Calculated properties

[HSE] monoclinic Be2 Br6 Mg1 in C2/m: calculated lowest direct bandgap = 4.96 eV
[HSE] LiBiO2 in Ibam: calculated lowest direct bandgap = 3.26 eV
[HSE] shcherbinaite (vanadium(V) oxide): calculated lowest direct bandgap = 3.74 eV; vs experiment: smallest direct gap 2.3 eV (powder, diffuse reflectance)
[HSE] monoclinic mercurous tungstate in P2/c: calculated lowest direct bandgap = 3.48 eV
[HSE] ThCdSbN in P4/nmm: calculated lowest direct bandgap = 1.25 eV, crystal density = 8.84 g/cm3
[HSE06+D3] trigonal Al1 Ge1 Se1 in P-3m1: calculated lowest direct bandgap = 1.53 eV, crystal density = 4.24 g/cm3, energy above the convex hull of competing phases = 13 meV/atom
[HSE] rhombohedral beryllium titanate in R3c: calculated lowest direct bandgap = 4.27 eV
[HSE] tetragonal Cr2 Na1 O8 Tl1 in I-4: calculated lowest direct bandgap = 1.85 eV
[HSE] LiAlSn2Sb4 in I-4: calculated lowest direct bandgap = 0.93 eV
[HSE] Sr3AsN in Pm-3m: calculated lowest direct bandgap = 1.22 eV
[HSE] orthorhombic tantalum oxytrifluoride in Cmcm: calculated lowest direct bandgap = 5.99 eV, calculated band gap with SOC = 5.96 eV, crystal density = 4.82 g/cm3, energy above the convex hull of competing phases = 36 meV/atom
[HSE] orthorhombic Cs1 F6 Pb2 Rb1 in Pmc2_1: calculated lowest direct bandgap = 4.83 eV
[HSE] rhombohedral S2 Sc1 Tl1 in R-3m: calculated lowest direct bandgap = 2.56 eV
[r2SCAN+rVV10] orthorhombic antimony selenoiodide in Pnma: calculated lowest direct bandgap = 1.67 eV
[HSE06+D3] monoclinic mercury indium selenide in C2/m: calculated lowest direct bandgap = 1.03 eV, crystal density = 6.62 g/cm3; vs experiment: HgIn2Se4 (defect chalcopyrite, I-4): density 6.3 g/cm³; HgIn2Se4 (I-4): band gap 1.58 eV (experimental column of Table 2)
[HSE] monoclinic Se2 Te1 in C2: calculated lowest direct bandgap = 0.80 eV
[HSE] Cs2MnGeCl6 in Amm2: calculated lowest direct bandgap = 2.78 eV
[HSE] tetragonal Na1 O1 Rb1 in P4/nmm: calculated lowest direct bandgap = 3.80 eV
[HSE] orthorhombic As6 Re3 Sn1 in Cmce: calculated lowest direct bandgap = 1.29 eV
[HSE] orthorhombic silver niobate in Ima2: calculated lowest direct bandgap = 3.34 eV; vs experiment: AgNbO3 (Pbcm): band gap 2.8 eV (polycrystal, UV-vis absorption)
[HSE] monoclinic Hf1 S5 Se1 Zr1 in Pm: calculated lowest direct bandgap = 1.40 eV
[HSE] monoclinic Al3 Mg1 N6 Sc1 Si1 in P2_1: calculated lowest direct bandgap = 3.89 eV
[HSE] SrGaAsO in P63mc: calculated lowest direct bandgap = 2.15 eV
[HSE] hexagonal Al3 C3 Sc1 in P6_3/mmc: calculated lowest direct bandgap = 2.31 eV
[HSE] orthorhombic Ba1 Cd1 O2 in Cmcm: calculated lowest direct bandgap = 2.66 eV
[HSE] monoclinic Cs1 Te2 in C2: calculated lowest direct bandgap = 1.29 eV
[HSE] CdCN2 in R-3m: calculated lowest direct bandgap = 3.75 eV
[HSE06+D3] orthorhombic P2 Rb2 S6 in Immm: calculated lowest direct bandgap = 2.75 eV, crystal density = 2.76 g/cm3, energy above the convex hull of competing phases = -65 meV/atom
[HSE] triclinic Al7 Mg5 N18 Sc1 Si5 in P1: calculated lowest direct bandgap = 4.74 eV
[HSE] trigonal C2 Li2 Mg1 N4 in P-3m1: calculated lowest direct bandgap = 5.37 eV, crystal density = 2.05 g/cm3, energy above the convex hull of competing phases = 24 meV/atom
[HSE] tetragonal Br1 Cl1 Cs2 F2 in P4/mmm: calculated lowest direct bandgap = 4.28 eV
[r²SCAN] tetragonal I2 P1 Sb1 Zn4 in I-4: calculated lowest direct bandgap = 1.92 eV